First-principles data

| crystal | symmetry | system | method | remark | result | observed |
|---|---|---|---|---|---|---|
| ZrPd$_2$ | I4/mmm, no. 139 | - | N12 | - | formation enthalpy -0.74 eV/atom | - |
| ordered Mg$_{0.5}$Cd$_{0.5}$S | R3m, no. 160 | - | r²SCAN+rVV10 | - | formation enthalpy -1.25 eV/atom | - |
| KAsF$_6$ | R$\bar{3}$, no. 148 | keeping the KPF$_6$ lattice | HSE | - | calculated E$_g$ (direct) 8.292 eV | - |
| VWN$_2$ | P$\bar{6}$2m, no. 189 | - | PET-OMAD-S (machine-learned potential) | - | θ$_D$ from elastic constants 640.8 K | - |
| Al2BP3 | P3m1 | +2% uniaxial strain along [0001] | DFT-LDA | - | calculated E$_g$ 0.88 eV | - |
| Sc$_4$CSe$_3$ | Cmmm, no. 65 | - | GGA-PBEsol | - | lowest zone-centre optic mode frequency (negative when imaginary) 114.2 cm-1; electron-phonon mass enhancement parameter λ 0.285; electron mean free path at 300 K 6.833 nm | - |
| TaVC | P31m, no. 157 | - | r²SCAN | - | volume per atom 12.3 Å³/atom | - |
| LiScPb$_2$O$_6$ | R3, no. 146 | - | BLYP | - | mean high-frequency relative permittivity 5.860; n$_{avg}$ (long-wavelength limit, mean over directions) 2.421 | - |
| YTa$_2$Ga$_4$ | I4/mmm, no. 139 | - | r²SCAN | - | e-ph resistivity at 300 K (I ∥ ab) 37.12 uOhm cm; phonon resistivity ρ$_{ph}$ parallel to c at T = 300 K 23.25 uOhm cm; electron-phonon mass enhancement parameter λ 0.365; electron mean free path at 300 K 6.715 nm | - |
| defect chalcopyrite ZnAl$_2$Se$_4$ | - | - | DFT-LDA | - | volume per atom 22.7 Å³/atom | volume 23.58 Å³/atom (diffraction) |
| Cd2Zn2S3Se | Pmm2 | - | LMBJ | - | hole conductivity effective mass (directional harmonic mean) 0.588 m_0 | - |
| CsSnCl$_3$ | I4/mcm, no. 140 | - | HSE | - | lowest zone-centre optic mode frequency (negative when imaginary) -98.23 cm-1 | - |
| ordered GaAs$_{0.25}$Sb$_{0.75}$ | Pmm2, no. 25 | - | TASK | - | calculated E$_g$ 0.60 eV | GaAs0.25Sb0.75 (alloy, F-43m): band gap 0.68 eV (polycrystal, 300 K, optical) |
| Cd4S2SeTe | Cm | - | r²SCAN | - | average electron effective mass 0.12 m_0 | - |
| KAlSbH | R3m | - | PET-MAD-S 1.6 (machine-learned potential) | - | volume per atom 26.1 Å³/atom | - |
| Pb$_4$CdSTe$_4$ | R$\bar{3}$m, no. 166 | +3% strain along the [1$\bar{1}$00] axis, no transverse cell relaxation | MACE-MPA-0 (machine-learned potential) | without LO-TO splitting | maximum zone-center phonon frequency (no LO-TO splitting) 205 cm-1 | - |